| Formula | Symmetry | System | Method | Remark | Result | measured |
|---|---|---|---|---|---|---|
| ZrTiP2Cl2 | - | substitutional Ga impurity at the Ti site (Ga_Ti) in a sheet, site fraction 1/6 | r²SCAN+D3(BJ) | doubtful: it includes the strain energy of another functional's geometry | substitution energy E_sub 2.20 eV | - |
| Mg2SnGeO6 | #146 | neutral Sn self-interstitial (Sn_i), 40-atom supercell, referenced to the pure elements | vdW-DF2 | doubtful: it includes the strain energy of another functional's geometry | defect formation enthalpy ΔH_f 9.13 eV | - |
| fcc Cu | - | Pb substitutional (Pb_Cu), site fraction 1/27 | LDA (VWN) | - | electronic density of states near the Fermi level (within about 0.4 eV) 0.307 states/eV per atom | - |
| Sn3SiSSe7 | P1 | - | r²SCAN | - | reciprocal of the direction-averaged inverse hole effective mass 0.649 m_0; enthalpy of mixing ΔH_mix from the C2 end members Sn4SSe7 and Si4SSe7 0.773 meV per atom | - |
| titanium tin sulfide (TiSn3S8) | #166 | - | GGA-PBEsol | - | lattice parameter a 7.314 Å; unit-cell parameter c 17.23 Å | - |
| NaTl | Pm-3m | (110) surface, 10.9 Å film | GGA-PBE | - | E_surf 0.27 J/m^2 | - |
| TiTaSi4 | F222 | neutral Ti vacancy, 48-atom cell, from the pure elements | r²SCAN | - | defect formation enthalpy ΔH_f 4.00 eV | - |
| tin arsenide (Sn4As3) | #166 | - | LDA | doubtful | electronic density of states near the Fermi level (within about 0.2 eV) 0.365 states/eV per atom | - |
| In2AsP | #115 | neutral In monovacancy (V_In), 32-atom supercell, referenced to the pure elements | GGA-PBEsol | - | defect formation enthalpy ΔH_f 3.76 eV | - |
| mercury sulfide (HgS) | - | (110)-oriented film, approximately 12 Å thick | GGA-PBEsol | - | ionization energy 5.51 eV | - |
| ScTaB4 | Pmmm | - | r²SCAN | - | electronic density of states near the Fermi level (within about 0.4 eV) 0.106 states/eV per atom | - |
| M'-YTaO4 | - | (010) surface, thickness t = 10.8 Å | GGA-PBEsol | - | calculated bandgap 4.09 eV | bulk YTaO4 (P2/c): band gap = 5.1 eV (powder, absorption edge and luminescence excitation) |
| cubic GaP | - | substitutional S impurity at the P site (S_P), site fraction 1/16 | GGA-PBE | - | lattice parameter a 5.525 Å; average bond length at the dopant site (4 nearest neighbors) 2.478 Å; ΔV_atom/V_atom 1.091 % | - |
| Al5P4As | Imm2 | (100) surface, 7.8 Å film | r²SCAN | - | E_surf 0.99 J/m^2 | - |
| LaZnSbO | P4/nmm | neutral Sb vacancy, 32-atom cell, from the pure elements | PBE+D3(BJ) | doubtful: it includes the strain energy of another functional's geometry | defect formation enthalpy ΔH_f 1.81 eV | - |
| 6H-SiC | - | - | r²SCAN | - | calculated largest spacing between adjacent energy levels near the Fermi level 2.386 eV; calculated electronic gap between occupied and empty levels 2.386 eV | band gap = 2.86 eV (6H, 298 K, indirect) |
| Zn4S3Se | #8 | - | GGA-PBE | - | lattice parameter a 12.93 Å; lattice parameter b 3.897 Å; unit-cell parameter c 6.750 Å; ρ 4.332 g/cm³; avg. NN distance r_NN 2.367 Å; cell angle beta (conventional cell) 100.0 ° | - |
| intermetallic Be2MnCo | #225 | - | optB88-vdW | - | calculated bandgap 0.00 eV | - |
| intermetallic RuNiAl6 | #187 | - | GGA-PBE | - | calculated bandgap 0.00 eV | - |
| chalcopyrite BeSiAs2 | - | (110) surface, thickness t = 3.8 Å | HSE06@PBE | - | ionization energy 6.00 eV | - |
| alpha-HgI2 | P42/nmc | - | PBE+D3(BJ) | - | volume per atom 40.1 A^3/atom | volume = 39.46 Å³/atom (diffraction) |
| gallium aluminum nitride (GaAlN2) | #156 | (11-20) surface, thickness t = 9.5 Å | HSE06@PBE | - | calculated bandgap 3.47 eV | - |
| scandium aluminum selenide (ScAlSe3) | #156 | - | MACE-MPA-0+D3(BJ) (machine-learned potential) | - | Hill shear modulus 23.00 GPa; E_VRH 58.10 GPa; C11 93.39 GPa; C12 29.53 GPa; C13 17.95 GPa; C33 61.27 GPa | - |
| In4AlP3Sb2 | #8 | (010) surface, thickness t = 8.5 Å | r²SCAN+D3(BJ)-ATM | - | CBM depth below vacuum 3.86 eV | - |
| lithium niobite (LiNbO2) | - | (11-20) surface, thickness t = 7.2 Å | GGA-PBE | - | ionization energy 3.04 eV | - |
| tungsten molybdenum carbide (WMo3C4) | #194 | substitutional S impurity at the C site (S_C) (next to 6 Mo), site fraction 1/16 | PW91 | - | electronic density of states near the Fermi level (within about 0.4 eV) 0.328 states/eV per atom | - |
| indium nitride (InN) | - | (11-20)-oriented film, ~7 Å thick, outermost In replaced by Ga | GGA-PBEsol | - | CBM depth below vacuum 4.83 eV | - |
| manganese cobalt arsenide (MnCoAs) | #25 | (100) surface, thickness t = 5.3 Å | PET-OMat-S (machine-learned potential) | - | E_surf 1.14 J/m^2 | - |
| Nb2SC MAX phase | P63/mmc | neutral C vacancy, 32-atom cell | PW91 | - | electronic density of states near the Fermi level (within about 0.4 eV) 0.422 states/eV per atom | - |
| Ga6Te5Se | - | sheet | HSE06@PBE | - | calculated bandgap 2.17 eV | - |
| yttrium scandium indium nitride (YScInN3) | #107 | - | LDA | doubtful | average electron effective mass 0.26 m_0 | - |
| WMoSe3Te | #156 | substitutional Cr impurity at the Mo site (Cr_Mo), site fraction 1/4 | r²SCAN+rVV10 | - | lattice parameter a 3.356 Å; unit-cell parameter c 13.36 Å; average bond length at the dopant site (6 nearest neighbors) 2.468 Å; ΔV_atom/V_atom -0.821 % | - |